Compound  Symmetry  System  Functional  Remark  Result  experiment
monoclinic W3ZrHf4C8  Cm, No. 8  -  SevenNet-0 (machine-learned potential)  -  formation energy -0.62 eV per atom  -
tetragonal WMoO5  I4mm, No. 107  -  GGA-PBEsol  -  density of states within about 0.2 eV of the Fermi level 0.395 states/eV per atom  -
trigonal VHf2Se6  P-3m1, No. 164  -  GGA-PBEsol  doubtful  density of states within about 0.2 eV of the Fermi level 0.503 states/eV per atom  -
K3LiZn2S4  Imm2  at 5 GPa  GGA-PBEsol  -  lattice constant a 3.857 Å; lattice constant b 8.640 Å; lattice constant c 12.13 Å; density 3.150 g/cm³; mean distance to the nearest neighbour 2.483 Å; mean distance from the K site to its first shell of neighbours 3.212 Å  -
cubic NbKO3  Pm-3m, No. 221  -  GGA-PBEsol  -  formation energy -2.64 eV per atom  NbKO3 (orthorhombic perovskite, Amm2): formation enthalpy -1336 kJ/mol, or -2.769 eV/atom (powder, 298 K, oxide melt solution calorimetry with thermochemical cycle)
orthorhombic PtZnO3  Cmcm, No. 63  pressure: 6 GPa  RPBE  -  mean electron effective mass 1.01 electron masses  -
monoclinic Mo4SSe7  Pm, No. 6  biaxially strained by +3% in the (001) plane  r2SCAN+D3(BJ)  -  hole mass (harmonic mean over directions) 0.743 m_e; energy relative to the unstrained cell 24.11 meV/atom; mean in-plane stress, positive in tension 6.292 GPa  -
tetragonal SnAuCu6  P4/mmm, No. 123  -  SevenNet-l3i5 (machine-learned potential)  without LO-TO splitting  highest zone-center phonon frequency 208 cm⁻¹  -
trigonal In4Te2SeS  P3m1, No. 156  biaxially strained by -1.5% in the (0001) plane  PBE+D3(BJ)  -  lattice constant a 4.081 Å; lattice constant c 17.17 Å; density 5.536 g/cm³; mean distance to the nearest neighbour 2.715 Å; shortest distance from S to its first shell of neighbours 2.591 Å; longest distance from S to its first shell of neighbours 2.591 Å  -
hexagonal TaN  P63/mmc, No. 194  -  revPBE  -  density of states within about 0.2 eV of the Fermi level 0.259 states/eV per atom; mean Fermi velocity 4.788 10⁵ m/s  -
GaAl3AsSb3  Cm  -2% biaxial strain in the (100) plane  LDA  -  volume 26.3 Å³ per atom  -
cubic Fe13Si3  Pm-3m, No. 221  -  SevenNet-0 (machine-learned potential)  -  volume 11.2 Å³ per atom  -
Sb2SeTe2  -  ultrathin sheet, +1% in-plane biaxial strain  SevenNet-l3i5 (machine-learned potential)  -  lowest optical phonon at the zone centre (negative if imaginary) 31.56 cm⁻¹  -
Ge2SSe3  -  ultrathin sheet, keeping the Hf2SSe3 lattice  GGA-PBEsol  -  ionization potential 6.07 eV  -
tetragonal HgCd4Se5  I-4m2, No. 119  -  rSCAN  -  formation energy -0.64 eV per atom  -
Cd2MnSeTe2  Imm2  -  MACE-MPA-0 (machine-learned potential)  -  volume 33.0 Å³ per atom  -
tetragonal GaBP2  P-4m2, No. 115  -  r2SCAN+D3(BJ)  -  transverse speed of sound in a polycrystal 4.853 km/s; elastic Debye temperature 638.2 K  -
InAg7O4  C2/m  at 20 GPa  vdW-DF-C09  -  volume 14.0 Å³ per atom  -
trigonal W4S5Se3  P3m1, No. 156  -  PBE+D3(BJ)  -  lattice constant a 3.199 Å; lattice constant c 24.76 Å; density 8.571 g/cm³; mean distance to the nearest neighbour 2.451 Å  -
half-Heusler NiHoSb  -  -  GGA-PBEsol  -  lowest optical phonon at the zone centre (negative if imaginary) 152.1 cm⁻¹  -
hexagonal CdCo  P-6m2, No. 187  -  MACE-MPA-0 (machine-learned potential)  -  shear modulus (Hill average) 38.14 GPa; Young's modulus (Hill average) 102.9 GPa; elastic constant C11 162.8 GPa; elastic constant C12 107.4 GPa; elastic constant C13 71.97 GPa; elastic constant C33 197.0 GPa  -
SnSi5  I-4m2  on the lattice of GeSi5  GFN1-xTB (tight binding)  -  shear modulus (Hill average) 33.26 GPa; Young's modulus (Hill average) 90.18 GPa; elastic constant C11 159.4 GPa; elastic constant C12 64.86 GPa; elastic constant C13 87.69 GPa; elastic constant C33 139.0 GPa  -
orthorhombic Fe3CrIn2O9  Ama2, No. 40  -  r²SCAN  -  largest spin moment on one atom 4.030 μB  -
MgZnO2  P4/mmm  -3% uniaxial strain along [100]  GGA-PBEsol  -  lowest optical phonon at the zone centre (negative if imaginary) 185.2 cm⁻¹; mean electronic relative permittivity 4.239  -